formula	space group	system	functional	remark	result	measured
rhombohedral NaTaN<sub>2</sub>	R-3m	neutral sodium vacancy, 28 atoms per supercell, pure elements as reference	DFT-PBEsol	doubtful	formation energy 2.61 eV	-
(11-20)-oriented rhombohedral ordered In<sub>0.4</sub>Ga<sub>0.2</sub>Al<sub>0.4</sub>As surface	R3m	t<sub>film</sub> = 6.2 Å	PBEsol+D3(BJ)	-	calculated smallest direct gap 0.513 eV	-
monoclinic InGa<sub>2</sub>N<sub>3</sub>	Cm	substitutional cadmium impurity at the indium site (site 1 of 2), sublattice concentration 1/4	PW91	doubtful: it includes the strain energy of another functional's geometry	substitution energy 2.03 eV	-
Ga2Al5PAs6	Cm	-	HSE06@PBE	-	calculated band gap 2.08 eV	-
trigonal ZrAsBr	P3m1	freestanding sheet, layer count 2	DFT (r2SCAN)	-	electron effective mass 1.55 electron masses	-
In3Te4	R-3m	-	PBE+D3(BJ)	-	density of states within about 0.2 eV of the Fermi level 0.234 states/eV per atom	-
AuNiSn	-	film, in (001) orientation,, roughly 12 Å in thickness, outermost Sn sites occupied by Pb	AM05	-	work function 3.91 eV	-
(11-20)-oriented hexagonal ordered Mg<sub>0.5</sub>Zn<sub>0.5</sub>O surface	P-6m2	t<sub>film</sub> = 7.0 Å	DFT-PBE	-	electron affinity 3.38 eV	-
cubic KNaSbNbO<sub>6</sub>	F-43m	-	SCAN	-	calculated widest gap near the Fermi level 3.123 eV; calculated gap between filled and empty levels 3.123 eV	-
rhombohedral ordered InAl<sub>0.5</sub>Ga<sub>0.5</sub>O<sub>3</sub>	R3	-	r²SCAN+D4	doubtful: it includes the strain energy of another functional's geometry	energy of mixing from InGaO3 and InAlO3 in the R3c structure 3.753 meV/atom	-
wurtzite ZnS	P63mc	neutral S vacancy, 36-atom cell, Zn-rich	DFT-PBE	-	formation energy 1.99 eV	-
(0 1 0)-oriented monoclinic CoNi<sub>2</sub>Al<sub>3</sub> surface	P2<sub>1</sub>/m	t<sub>film</sub> = 4.0 Å	DFT-PBEsol	-	density of states within about 0.2 eV of the Fermi level 0.821 states/eV per atom	-
tetragonal ordered Al<sub>0.5</sub>Ga<sub>0.5</sub>F<sub>3</sub>	P4/mmm	neutral aluminum antisite on the gallium site, 32 atoms per supercell, pure elements as reference	DFT-PBEsol	-	formation energy -3.74 eV	-
(10-10)-oriented wurtzite GaP surface	P6<sub>3</sub>mc	t<sub>film</sub> = 10.0 Å	PBE+D3(BJ)	-	calculated smallest direct gap 1.607 eV	GaP (P63mc): band gap 2.19 eV (nanostructure, film, 10 K, photoluminescence excitation)
WSSe	P3m1	neutral S-on-Se antisite (site 4 of 4), 36-atom cell	DFT (LDA)	-	calculated widest gap near the Fermi level 0.602 eV; calculated gap between filled and empty levels 0.602 eV	WSSe (P3m1): optical gap 1.89 eV (film, 1 layer, 4 K, reflectance contrast and photoluminescence)
monoclinic BiPTa<sub>2</sub>O<sub>4</sub>S<sub>4</sub>	Cm	freestanding sheet, layer count 2	PBE+D3(BJ)	doubtful	ionization energy 5.86 eV	-
trigonal Ga<sub>6</sub>PN<sub>5</sub>	P31m	-	PET-OMat-S (machine-learned potential)	-	shear modulus (Hill average) 92.34 GPa; Young's modulus (Hill average) 227.7 GPa; highest zone-centre vibration of the computed cell 622.1 cm⁻¹; energy of mixing from GaP and GaN in the P3m1 structure 104.9 meV/atom; Poisson's ratio (Hill average) 0.233; Vickers hardness (empirical estimate) 13.94 GPa	-
BaNi2Al9	P6/mmm	-	DFT-PBEsol	-	formation energy -0.38 eV per atom	-
ZrNbFe4	F-43m	neutral Zr-on-Fe antisite, 24-atom cell	DFT-PBE	-	mean outward shift of the defect site's first shell of neighbours 0.088 Å; largest shift of a host atom 0.112 Å	-
(1 0 0)-oriented monoclinic Sr<sub>4</sub>CuCoN<sub>4</sub> surface	C2/m	t<sub>film</sub> = 6.2 Å	DFT (r2SCAN)	-	calculated band gap 0.21 eV	-
(1 1 0)-oriented B3 AlSb surface	-	t<sub>film</sub> = 19.6 Å	DFT (r2SCAN)	-	ionization energy 5.06 eV	ionisation energy 5.22 eV ((110) face)
(1 0 0)-oriented orthorhombic NbW surface	Cmmm	t<sub>film</sub> = 11.2 Å	DFT-PBEsol	-	mean distance to the nearest neighbour 2.698 Å; distance between the film's outermost nuclei 9.538 Å; shortest distance between two atoms 2.621 Å	-
(0 1 0)-oriented orthorhombic CoNiB<sub>2</sub> surface	Amm2	t<sub>film</sub> = 5.8 Å	DFT (LDA)	-	work function 5.11 eV	-
InGaSSe	R3m	-	PBE+D3(BJ)	-	lattice constant a 3.804 Å; lattice constant c 24.01 Å; density 4.895 g/cm³; mean distance to the nearest neighbour 2.512 Å; mean spacing of the layers 8.003 Å	-